| formula | symmetry | case | theory | remark | result | experimental value |
|---|---|---|---|---|---|---|
| MoWS4 | - | freestanding sheet | PBE0@PBE | - | electron affinity 3.45 eV | - |
| CoIrRuTa | #47 | - | LAK | - | formation energy -0.32 eV per atom | - |
| SiSn | #8 | under biaxial strain of +2% in the (001) plane | PBEsol | - | lattice constant a 17.06 Å; lattice constant b 4.651 Å; lattice constant c 8.512 Å; density 5.693 g/cm³; mean distance to the nearest neighbour 2.665 Å; shortest distance from Si to its first shell of neighbours 2.463 Å | - |
| Al8Cu3Ni2Co3 | #25 | at a pressure of 5 GPa | SevenNet-0 (machine-learned potential) | - | volume 12.0 Å³ per atom | - |
| Sc2CoRuO6 | C2/m | - | r2SCAN | - | density of states within about 0.2 eV of the Fermi level 0.351 states/eV per atom; spin polarisation near the Fermi level -25.02 %; largest spin moment on one atom 2.514 μB | - |
| VTiZrN3 | #156 | +1.6% [1-100] uniaxial strain, lateral dimensions fixed | MS2 | - | density of states within about 0.2 eV of the Fermi level 0.513 states/eV per atom | - |
| WHfCN | #160 | at a pressure of 15 GPa | PBE | - | lattice constant a 3.123 Å; lattice constant c 15.24 Å; density 15.03 g/cm³; mean distance to the nearest neighbour 2.177 Å; shortest distance from Hf to its first shell of neighbours 2.214 Å; longest distance from Hf to its first shell of neighbours 2.246 Å | - |
| SnFe2V | #40 | - | MACE-MPA-0 (machine-learned potential) | - | volume 14.3 Å³ per atom | SnFe2V (Fm-3m): volume 13.23 Å³/atom (diffraction) |
| GeSSe | #156 | - | r²SCAN+rVV10 | - | bulk modulus 39 GPa | - |
| Cu4NaS3 | #123 | - | r2SCAN | - | formation energy -0.47 eV per atom | - |
| WV2P3 | #190 | - | PBE | - | calculated band gap 0.00 eV | - |
| Ta3MoSi4 | Pm | - | PBE | - | mean distance from the Ta site to its 7 nearest neighbours 2.651 Å | - |
| rock-salt CdS | Fm-3m | - | PBEsol | - | shear modulus (Hill average) 38.32 GPa; Young's modulus (Hill average) 99.93 GPa; elastic constant C11 144.8 GPa; elastic constant C12 55.00 GPa; elastic constant C44 34.47 GPa; Poisson's ratio (Hill average) 0.304 | CdS (P63mc): shear modulus 15 GPa, Young's modulus 45 GPa; CdS (hexagonal, P63mc): Poisson's ratio 0.38 (293 K, polycrystal average from single-crystal data) |
| Cu4PAs | #99 | - | MACE-MPA-0 (machine-learned potential) | without LO-TO splitting | highest zone-center phonon frequency 271 cm⁻¹ | - |
| Ni6ScAsP3 | #187 | -2.4% uniaxial strain parallel to [0001] | r2SCAN | - | calculated band gap 0.00 eV | - |
| Zn4Cd3MgO8 | #6 | +2.25% [001] uniaxial strain, lateral dimensions fixed | PBE | - | calculated band gap 0.35 eV | - |
| InAuSr4N2 | #38 | +2.4% uniaxial strain parallel to [100] | SevenNet-l3i5 (machine-learned potential) | - | volume 25.7 Å³ per atom | - |
| AlGa2Sc3N6 | #156 | - | r2SCAN | - | calculated band gap 2.97 eV | - |
| cubic tetranickel nitride | - | - | PBEsol | - | volume 9.9 Å³ per atom | - |
| Pt3NbS6Se2 | #10 | under biaxial strain of -3% in the (100) plane | optB88-vdW | - | mean in-plane stress, positive in tension -4.108 GPa | - |
| cubic titanium dioxide | #225 | - | PBE | - | shear modulus (Hill average) 82.29 GPa; Young's modulus (Hill average) 222.3 GPa; elastic constant C12 76.08 GPa; elastic constant C44 28.67 GPa; Poisson's ratio (Hill average) 0.350 | TiO2 (P42/mnm): shear modulus 111.6 GPa (Hill average of measured elastic constants); TiO2 (phase not stated): Young's modulus 283 GPa (298 K, isotropic average from single-crystal elastic constants); TiO2 (rutile, P42/mnm): Poisson's ratio 0.278 (single crystal, 298 K, Hill average from single-crystal constants, ultrasonic pulse) |
| TiMoTe4 | P-6m2 | - | MACE-MPA-0 (machine-learned potential) | doubtful: it includes the strain energy of another functional's geometry | formation energy -0.46 eV per atom | - |
| PtAl4 | I4/m | - | EAM (force field) | - | lowest optical phonon at the zone centre (negative if imaginary) 135.4 cm⁻¹ | - |
| aluminum nitride (AlN) | #187 | - | r²SCAN+rVV10 | - | shear modulus (Hill average) 54.28 GPa; Young's modulus (Hill average) 139.5 GPa; elastic constant C11 439.4 GPa; elastic constant C13 32.03 GPa; elastic constant C33 36.55 GPa | AlN (P63mc): shear modulus 131 GPa (ceramic, average over several tests, plate impact tests), Young's modulus 308 GPa (298 K) |